Task: estimate the r2SCAN result for Sm$_3$SnC (Pm$\bar{3}$m) (remark: 4f moments left out).
Answer: net magnetic moment 0.00 μB/atom

Q: What does HSE06 give for wurtzite GeSi?
A: The formation energy is 0.03 eV/atom.

Q: What does r²SCAN+rVV10, averaged at 300 K give for Sn$_6$SiO$_8$ (F$\bar{4}$3m)?
A: The mean hole mass is 1.38 mₑ.

Q: What does HSE06 give for LuAgTe2 (P3m1)?
A: The computed band gap is 1.75 eV.

Task: estimate the r²SCAN, from the optical spectrum result for Sr2N (R-3m).
Answer: plasma energy of the free electrons 2.61 eV

Task: estimate the Boltzmann equation in PET-MAD (on a structure that the potential relaxed and DFT didn't) result for CdGeP$_2$O$_8$ (C2/m) (temperature: 300).
Answer: mean lattice thermal conductivity at 300 K by the Boltzmann equation in a learned potential 4.40 W/(m K), lattice thermal conductivity in its best direction at 300 K by the Boltzmann equation in a learned potential 6.20 W/(m K), lattice thermal conductivity in its worst direction at 300 K by the Boltzmann equation in a learned potential 2.10 W/(m K), ratio of the best direction's lattice thermal conductivity to the worst's at 300 K by the Boltzmann equation in a learned potential 3.01, mean lattice thermal conductivity with one isotope of each element at 300 K by the Boltzmann equation in a learned potential 4.50 W/(m K) and mean width of the phonons, as a share of their frequency, at 300 K by the Boltzmann equation in a learned potential 2.3 %

Task: estimate the r2SCAN result for W$_2$BeB$_2$ (Immm).
Answer: density 13.48 g/cm³, energy above competing phases 31 meV/atom, cohesive energy 6.76 eV/atom and states at Fermi level 0.35 per eV per atom

Q: What does r2SCAN give for Rh4AgIn24Sn4 (P4/m)?
A: The formation energy is -0.19 eV/atom.

Q: What does r2SCAN give for CuAu$_2$Zn (Fm$\bar{3}$m)?
A: The share of sunlight that a flat surface absorbs is 15 %, the plasmonic quality −ε1/ε2 at 633 nm is 8.71, the reflectance at 633 nm is 95 %, the transmittance of daylight through a film 10 nm thick is 58 %, the contrast of the reflectance between polarisations at 633 nm is 0 points and the ratio of the second-greatest to the greatest of the three principal plasma energies is 1.

Q: What does r²SCAN+rVV10 give for Y3Tl5 (Cmcm)?
A: The density is 10.21 g/cm³, the energy above competing phases is -18 meV/atom, the cohesive energy is 3.55 eV/atom and the states at Fermi level is 0.48 per eV per atom.

Q: What does r2SCAN give for Hf2AsN (P63/mmc)?
A: The formation energy is -1.42 eV/atom.

Task: estimate the HSE06 result for Th$_3$Sb$_4$ (I$\bar{4}$3d).
Answer: formation energy -1.14 eV/atom

Task: estimate the HSE06 result for BaGaH$_5$ (P2$_1$2$_1$2).
Answer: computed band gap 2.98 eV

Q: What does r2SCAN give for Pa$_3$P$_4$ (I$\bar{4}$3d)?
A: The volume is 20.4 Å³/atom.
Experimentally, it has a volume of 20.00 Å³/atom (diffraction).

Task: estimate the r²SCAN, from the optical spectrum result for BaMg$_2$Pd (Cmcm).
Answer: plasma energy of the free electrons 3.83 eV

Task: estimate the r²SCAN+rVV10 result for TlCoTe$_2$ (P$\bar{3}$m1).
Answer: net magnetic moment 0.00 μB/atom